Q: What does r2SCAN+D3(BJ)+SOC give for Cd4SSe3 in #160?
A: The computed energy gap is 0.99 eV.

Task: estimate the PBEsol result for In2PAs in P-4m2 (+2.25% uniaxial strain along [001]).
Answer: mean ε_trans -0.729 %

Task: estimate the MACE-MPA-0+D3(BJ) (machine-learned potential) result for BaSrOS in P4/mmm.
Answer: C44 22.62 GPa, isotropic Poisson ratio (VRH) 0.254, v_L (polycrystal) 4.603 km s⁻¹, v_t (polycrystal) 2.644 km s⁻¹ and Θ_D (elastic) 300.4 K

Q: What does r2SCAN give for a sheet of VOCl?
A: The CBM depth below vacuum is 5.55 eV.

Task: estimate the PBEsol result for AlGa3P4 in P-43m (remark: without LO-TO splitting).
Answer: highest phonon wavenumber at q = 0 (without LO–TO splitting) 430 cm-1

Q: What does PET-MAD-S 1.6 (machine-learned potential) give for SiGe7 in #38 (remark: without LO-TO splitting)?
A: The highest phonon wavenumber at q = 0 (without LO–TO splitting) is 378 cm-1.

Q: What does LDA give for ZnSe in #194 (remark: doubtful: it includes the strain energy of another functional's geometry)?
A: The total energy per atom referenced to the zinc-blende (B3) structure is 277.6 meV atom⁻¹.

Task: estimate the r2SCAN result for ZrTiO4 in #12 (-0.75% biaxial strain in the (010) plane).
Answer: strain energy 1.616 meV atom⁻¹ and direction-averaged in-plane stress σ_ip (positive for tension) -2.618 GPa

Task: estimate the PBEsol result for MgLaTl in #189 (+1.6% uniaxial strain along [11-20]) (remark: doubtful).
Answer: N(E) within ~0.2 eV of E_F 0.276 states/eV per atom

Q: What does PBE give for CsFeS2 in #71 (+3% biaxial strain in the (001) plane, other dimensions held)?
A: The magnetization M is 0.00 μB/atom.

Task: estimate the PBE result for cubic perovskite BaZrO3 (-3% biaxial strain in the (001) plane).
Answer: m_e* 0.48 m0

Experimentally, La (Fm-3m) has a volume of 37.30 Å³/atom (diffraction).
Q: What does MACE-MPA-0 (machine-learned potential) give for fcc La in Fm-3m?
A: The volume is 36.8 Å3/atom.

Task: estimate the revPBE result for FeNiBAs in Pm (at 6 GPa).
Answer: magnetization M 0.17 μB/atom

Q: What does SevenNet-0 (machine-learned potential) give for Nb7Cu6 in R-3m?
A: The lowest Γ-point phonon frequency excluding acoustic modes (imaginary reported as negative) is 63.54 cm-1.

Q: What does PET-MAD-S 1.6 (machine-learned potential) give for Be2Zn3SeTe4 in #44?
A: The Hill-averaged shear modulus G_H is 31.41 GPa and the Young's modulus E in the Hill approximation is 78.61 GPa.

Q: What does PBEsol give for Cr4GaSiC2 in P-6m2?
A: The N(E) within ~0.2 eV of E_F is 0.871 states/eV per atom.

Q: What does PBEsol give for CdZnO2 in P3m1 (+2% uniaxial strain along [0001])?
A: The strain energy is 2.055 meV atom⁻¹ and the σ (uniaxial, tension positive) is 2.571 GPa.

Q: What does PBEsol give for La3Ru4Fe4B6 in #42?
A: The magnetization M is 0.16 μB/atom.

Q: What does HSEsol give for a sheet of CdSe?
A: The computed energy gap is 2.11 eV.

Q: What does r2SCAN give for HfTa in #164?
A: The N(E) within ~0.2 eV of E_F is 1.394 states/eV per atom and the average electron speed at the Fermi level is 3.153 10⁵ m/s.

Q: What does PBEsol give for TeSe2 in P43212 (+1% biaxial strain in the (110) plane)?
A: The computed minimum direct energy gap is 0.915 eV.

Task: estimate the r2SCAN result for W3Nb in #221.
Answer: N(E) within ~0.2 eV of E_F 1.375 states/eV per atom and average electron speed at the Fermi level 3.309 10⁵ m/s

Q: What does GW (G0W0 from LDA) give for fluorite-type SrF2?
A: The computed energy gap is 10.29 eV.

Q: What does GFN1-xTB (tight binding) give for In5GaN6 in P31m?
A: The volume is 16.5 Å3/atom.